NaBaAs (P-62m)
functional: DFT (PBE)
formation energy from the elements: -0.88 eV/atom

TiV2Mo (F-43m)
functional: DFT (PBE)
formation energy from the elements: 0.00 eV/atom

Cs2CaScI6 (#187)
functional: r2SCAN meta-GGA
formation energy from the elements: -1.69 eV/atom

SrLa2Al2O7 (#107)
functional: r2SCAN meta-GGA
formation energy from the elements: -3.53 eV/atom

RbCa(OH)3 (#1)
functional: r2SCAN+rVV10
formation energy from the elements: -1.80 eV/atom

claudetite II (As2O3) (P21/c)
functional: r2SCAN+D4
formation energy from the elements: -1.27 eV/atom
measured: formation enthalpy = -654.8 kJ/mol (monoclinic (claudetite), 298 K)

Mn5SiC2 (#63)
functional: r2SCAN meta-GGA
formation energy from the elements: -0.14 eV/atom

CsNi3Sn4Ge (#191)
functional: r2SCAN meta-GGA
formation energy from the elements: -0.18 eV/atom

CaI2 (P-3m1)
functional: vdW-DF-cx
formation energy from the elements: -1.66 eV/atom
measured: formation enthalpy = -533.5 kJ/mol (single crystal, 298 K)

CaRu3Si2 (#191)
functional: r2SCAN meta-GGA
formation energy from the elements: -0.48 eV/atom

RbK(BF4)2 (R-3m)
functional: r2SCAN meta-GGA
formation energy from the elements: -3.25 eV/atom

MgMnCo4 (#216)
functional: r2SCAN meta-GGA
formation energy from the elements: -0.04 eV/atom

tungsten aluminium boride MAB phase
functional: r2SCAN meta-GGA
formation energy from the elements: -0.33 eV/atom

Cs2AgBi (#63)
functional: DFT (PBE)
formation energy from the elements: -0.34 eV/atom

Sr3Mn2O5(OH)2 (#5)
functional: r2SCAN+rVV10
formation energy from the elements: -2.42 eV/atom

dipotassium hexachlorotungstate (#139)
functional: r2SCAN+U+rVV10
formation energy from the elements: -1.65 eV/atom
measured: K2WCl6 (Fm-3m): formation enthalpy = -1380 kJ/mol (single crystal, 298 K)

MgAl2 (#227)
functional: r2SCAN meta-GGA
formation energy from the elements: -0.01 eV/atom

TiVNi2Ga2 (#194)
functional: DFT (PBE)
formation energy from the elements: -0.40 eV/atom

zinc phosphorus triselenide (#148)
functional: r2SCAN+rVV10
formation energy from the elements: -0.38 eV/atom

Tl2HgSiSe4 (#121)
functional: HSEsol
formation energy from the elements: -0.46 eV/atom

YPb (#221)
functional: DFT (PBE)
formation energy from the elements: -0.41 eV/atom

Sr3N2(CN2)2 (P-1)
functional: r2SCAN meta-GGA
formation energy from the elements: -0.85 eV/atom

AgCd2InSe4 (#7)
functional: r2SCAN+rVV10
formation energy from the elements: -0.61 eV/atom

NaNb2O4 (#58)
functional: DFT (PBE)
formation energy from the elements: -2.35 eV/atom

Li3Ca4Mg5 (#187)
functional: r2SCAN meta-GGA
formation energy from the elements: -0.09 eV/atom

Sr(N3)2 (C2/c)
functional: r2SCAN meta-GGA
formation energy from the elements: -0.18 eV/atom
measured: Sr(N3)2 (Fddd): formation enthalpy = 1.7 kcal/mol, or 0.0105 eV/atom

cesium hexafluorotitanate(IV) (#225)
functional: r2SCAN meta-GGA
formation energy from the elements: -3.54 eV/atom

Na4SiO4 (C2/c)
functional: r2SCAN meta-GGA
formation energy from the elements: -2.27 eV/atom
measured: Na4SiO4 (P-1): formation enthalpy = -2100 kJ/mol (298 K, Kubaschewski's thermochemical tables)

NaAgI2 (#122)
functional: r2SCAN+rVV10
formation energy from the elements: -0.79 eV/atom

NaAg2TaTe4 (#121)
functional: r2SCAN+rVV10
formation energy from the elements: -0.39 eV/atom

Pb3Hg2S5 (#63)
functional: r2SCAN meta-GGA
formation energy from the elements: -0.48 eV/atom

CrTiSiO5 (#15)
functional: r2SCAN+U
formation energy from the elements: -2.90 eV/atom